TiMo$_5$IrAg [Pmm2, #25], silver-site lead, on 1 of 4 sublattice sites; r2SCAN; DOS near E$_F$ (about ±0.4 eV): 0.935 states/eV per atom
Ca$_4$PdAg [P4/mcc, #124]; LDA; DOS near E$_F$ (about ±0.4 eV): 0.704 states/eV per atom
Heusler TiPd$_2$Al [Fm-3m, #225], titanium-site hafnium, on 1 of 8 sublattice sites; BEEF-vdW; DOS near E$_F$ (about ±0.4 eV): 0.758 states/eV per atom
Ti$_2$AlC MAX phase, aluminum-site tin, dopant: Sn, 12.5%; PBEsol; DOS near E$_F$ (about ±0.4 eV): 0.376 states/eV per atom
Mn$_2$AgSnSe$_4$ [I-42m, #121], neutral manganese vacancy defect, calculated in a cell of 32 atoms; SOGGA11; DOS near E$_F$ (about ±0.4 eV): 0.310 states/eV per atom; spin polarization ratio near the Fermi energy: -8.52 %; net spin magnetisation per cell: 3.818 μB; largest atomic spin magnetic moment: 4.088 μB
MoFe$_4$ [I4/m, #87]; LDA (remark: doubtful); DOS near E$_F$ (about ±0.4 eV): 0.714 states/eV per atom; spin polarization ratio near the Fermi energy: 2.74 %; largest atomic spin magnetic moment: 2.262 μB
La$_2$RuNi$_3$ [R-3m, #166], lanthanum-site calcium, on 1 of 8 sublattice sites; vdW-DF-cx; DOS near E$_F$ (about ±0.4 eV): 0.873 states/eV per atom
W$_2$MoSiC$_4$ [P3m1, #156], carbon-site boron (next to 3 Mo and 1 W), on 1 of 16 sublattice sites; PBEsol; DOS near E$_F$ (about ±0.4 eV): 0.459 states/eV per atom
Y$_6$PSe$_3$S$_2$ [C2/m, #12]; HISS; DOS near E$_F$ (about ±0.4 eV): 0.308 states/eV per atom
In$_3$Se$_4$, neutral selenium vacancy defect (6-fold site) in a sheet, calculated in a cell of 28 atoms; r2SCAN; DOS near E$_F$ (about ±0.4 eV): 0.140 states/eV per atom
YTaGe [I4/mmm, #139], tantalum-site niobium, on 1 of 10 sublattice sites; HISS; DOS near E$_F$ (about ±0.4 eV): 0.619 states/eV per atom
Mn7CdO12 [Im-3], neutral Mn vacancy (6-fold site), 40-atom cell; r2SCAN+rVV10; DOS near E$_F$ (about ±0.4 eV): 0.132 states/eV per atom; spin polarization ratio near the Fermi energy: 99.97 %; net spin magnetisation per cell: 47 μB; largest atomic spin magnetic moment: 3.434 μB
L12 TiPt$_3$, platinum-site scandium, dopant: Sc, 3.7%; HSE06; DOS near E$_F$ (about ±0.4 eV): 0.416 states/eV per atom
D03 Fe$_3$Ga; PBEsol; DOS near E$_F$ (about ±0.4 eV): 0.995 states/eV per atom; spin polarization ratio near the Fermi energy: -24.30 %; largest atomic spin magnetic moment: 2.410 μB; vs measured: ordered moment = 1.7 μB (for Fe)
La6RuPt2Pd [R3]; optB88-vdW; DOS near E$_F$ (about ±0.4 eV): 0.804 states/eV per atom
Nb$_3$Te$_4$ [P6$_3$/m, #176], niobium-site gold, on 1 of 12 sublattice sites; HSE06; DOS near E$_F$ (about ±0.4 eV): 0.233 states/eV per atom
Pt$_4$In$_7$Fe [Fd-3m, #227], long dopant–dopant distance; revTPSS; DOS near E$_F$ (about ±0.4 eV): 0.478 states/eV per atom; net spin magnetisation per cell: 6.038 μB; largest atomic spin magnetic moment: 3.122 μB
La4HfAs5 [I4], Zn substituting for As (next to 2 Hf and 4 La), 1 in 15; HISS; DOS near E$_F$ (about ±0.4 eV): 0.246 states/eV per atom
Mn$_3$Si [R-3m, #166]; SOGGA11; DOS near E$_F$ (about ±0.4 eV): 1.327 states/eV per atom; spin polarization ratio near the Fermi energy: 47.62 %; largest atomic spin magnetic moment: 1.626 μB; vs measured: Mn3Si (DO3, Fm-3m): ordered moment = 1.72 μB (for Mn, B site)
Y$_{25}$Sb$_5$Se$_{18}$Cl$_2$ [P1, #1], long dopant–dopant distance; r2SCAN; DOS near E$_F$ (about ±0.4 eV): 0.473 states/eV per atom
InBi [P-6m2, #187], indium-site mercury, on 1 of 18 sublattice sites; HSE06 (remark: doubtful: the cells may differ in a second way, such as a distortion that only some of them made, so their differences needn't come from the stated change); DOS near E$_F$ (about ±0.4 eV): 0.429 states/eV per atom
Ca$_2$PtAu [Amm2, #38], platinum-site copper, on 1 of 6 sublattice sites; r2SCAN; DOS near E$_F$ (about ±0.4 eV): 0.369 states/eV per atom
PtAu$_5$Cu$_6$ [Immm, #71]; r2SCAN+SOC; DOS near E$_F$ (about ±0.4 eV): 0.262 states/eV per atom
Zr$_2$V$_3$Ir [P6$_3$/mmc, #194], neutral zirconium vacancy defect, calculated in a cell of 36 atoms; PBEsol; DOS near E$_F$ (about ±0.4 eV): 1.178 states/eV per atom